Calculated properties

## NaCl-type yttrium antimonide
PET-OMat-S (machine-learned potential) results
average volume per atom: 29.9 Å^3/atom
observed: volume 29.28 Å³/atom (diffraction)

## VW$_2$Pd$_{12}$ (space group I4/m)
r²SCAN results
average volume per atom: 14.7 Å^3/atom

## SrLi$_4$P$_2$ (space group Cmmm)
rev-vdW-DF2 results
average volume per atom: 18.9 Å^3/atom

## Sn$_2$GeS$_6$ (space group R$\bar{3}$)
r²SCAN+rVV10 results
average volume per atom: 21.9 Å^3/atom

## C$_2$H$_6$N$_{10}$O$_2$ (space group P$\bar{1}$)
SevenNet-0+D3(BJ) (machine-learned potential) results
remark: doubtful: it relaxed to a cell whose proportions differ from the given one's by over 8%
average volume per atom: 9.5 Å^3/atom
observed: volume 8.73 Å³/atom (153 K, diffraction)

## NbHfB$_2$ (space group Amm2)
PBEsol results
average volume per atom: 11.9 Å^3/atom

## Tl2IrBr5 (space group P4/mmm)
LDA results
average volume per atom: 29.6 Å^3/atom

## C$_8$H$_{16}$N$_2$O$_8$S$_2$ (space group P$\bar{1}$), under uniaxial strain of -1% in the [001] direction
r²SCAN+D3(BJ) results
average volume per atom: 8.8 Å^3/atom
observed: unstrained C8H16N2O8S2 (P-1): volume 9.32 Å³/atom (295 K, diffraction)

## K2ZrF6 (space group P-62m)
TPSSh results
average volume per atom: 14.2 Å^3/atom
observed: K2ZrF6 (Cmcm): volume 14.46 Å³/atom (diffraction)

## Sr$_2$Co$_2$In (space group Immm), antiferromagnetic order between adjacent (001) planes
PBEsol results
average volume per atom: 22.6 Å^3/atom

## Ta3Ru2CN4 (space group P3m1)
LDA results
average volume per atom: 10.3 Å^3/atom

## FrCrS$_2$ (space group R$\bar{3}$m)
PBEsol results
average volume per atom: 22.7 Å^3/atom

## YRu$_{12}$B$_6$ (space group R$\bar{3}$m)
MACE-MPA-0 (machine-learned potential) results
average volume per atom: 12.6 Å^3/atom

## SbGaSeTe$_2$ (space group R3m)
LDA results
average volume per atom: 26.3 Å^3/atom

## VNi$_5$As (space group P4/mmm)
HSE06 results
remark: doubtful
average volume per atom: 12.1 Å^3/atom

## KFeO3 (space group Pm-3m)
PET-OMat-S (machine-learned potential) results
average volume per atom: 12.2 Å^3/atom

## Ir$_3$NiGe$_4$ (space group Pm)
r²SCAN results
average volume per atom: 15.1 Å^3/atom

## C$_{16}$H$_{12}$N$_8$Te$_2$ (space group P$\bar{1}$)
rVV10 results
average volume per atom: 11.2 Å^3/atom

## GaAl$_3$BP$_5$ (space group R3m), -0.5% equibiaxial strain in (10$\bar{1}$0)
PBEsol results
average volume per atom: 18.5 Å^3/atom

## Ca4NiSe5 (space group R-3m)
r²SCAN results
average volume per atom: 24.0 Å^3/atom

## AuSnSb (space group F$\bar{4}$3m)
PET-OMAD-S (machine-learned potential) results
average volume per atom: 25.5 Å^3/atom

## Bi$_8$Te$_3$ (space group R$\bar{3}$m)
GFN1-xTB (tight binding) results
average volume per atom: 32.4 Å^3/atom

## Ge$_2$Sn$_3$ZnO$_6$ (space group P4mm)
rVV10 results
average volume per atom: 16.9 Å^3/atom

## hcp nickel, -1% equibiaxial strain in (10$\bar{1}$0)
LDA results
average volume per atom: 10.0 Å^3/atom
observed: unstrained Ni (Fm-3m): volume 10.94 Å³/atom (293 K, diffraction)